First-principles data

Sc3S4 (space group Cmmm) by r2SCAN -> Debye temperature from elastic constants 508.2 K
Rb4ZnCdGeSn (space group Cm), Cm order with 67% unlike pairs by B1WC -> calculated bandgap 1.03 eV
uranium diantimonide (space group P4/nmm) by HSE06 (remark: not the ground state) -> density of states N(E) averaged over approximately E_F ± 0.2 eV 0.301 states/eV per atom, largest single-site spin moment (m_max) 1.992 μB [observed: ordered moment = 1.88 μB (for U)]
ordered Hg0.2Zn0.8Te (space group R3m), -1% uniaxial strain parallel to [0001] by HSE06 -> calculated minimum direct energy gap 1.341 eV
ordered Cd0.6Mg0.4S0.8Se0.2 (space group Imm2) by PBEsol -> enthalpy of formation -0.87 eV/atom
Sn3P4 (space group P-43m) by DD-RSH-CAM -> E_onset (α = 10 μm⁻¹) 2.013 eV, reflectivity R(λ = 589 nm) 39.24 %, real refractive index (589 nm) 4.264, extinction coefficient κ (λ = 589 nm) 0.600, real refractive index (193 nm) 1.355, extinction coefficient κ (λ = 193 nm) 2.568
Mo4Ag3O12 (space group Im-3) by r2SCAN -> enthalpy of formation -1.68 eV/atom
SnCoAu2 (space group F-43m) by optPBE-vdW -> density of states N(E) averaged over approximately E_F ± 0.2 eV 0.869 states/eV per atom, average Fermi velocity 3.297 10⁵ m/s, spin polarization around the Fermi energy -61.25 %, largest single-site spin moment (m_max) 1.332 μB
Cs2MnF5 (space group P4/mmm) by LDA (remark: not the ground state) -> atomic volume 19.5 Å³/atom
GaNiF5 (space group Immm), in the unit cell of ZnGaF5 by r2SCAN -> net spin moment 0.29 μB per atom
alpha-Al4SiC4, at a pressure of 4.5 GPa by r2SCAN -> hole effective mass (harmonic mean over directions) 1.098 m_0
Ga2Co2Se5 (space group P-3m1) by LDA -> net spin moment 0.12 μB per atom